Within PBE0, CaWO4 (I41/a) is found to have an electronic part of the relative permittivity (ε$_{el}$) of 3.39. Measurements on it find an electronic permittivity of 3.75 (scheelite, along c).
Within PBE0, TbPO4 (I41/amd) is found to have an electronic part of the relative permittivity (ε$_{el}$) of 3.01.
monoclinic Ca$_{4}$PrO(BO$_{3}$)$_{3}$ (Cm) was studied in r²SCAN+D3, where its electronic part of the relative permittivity (ε$_{el}$) equals 3.06.
aragonite CaCO$_{3}$ was studied in revPBE, where its electronic part of the relative permittivity (ε$_{el}$) equals 2.79. In the lab, CaCO3 (R-3c) shows an electronic permittivity of 2.17 (along c, infrared reflectance).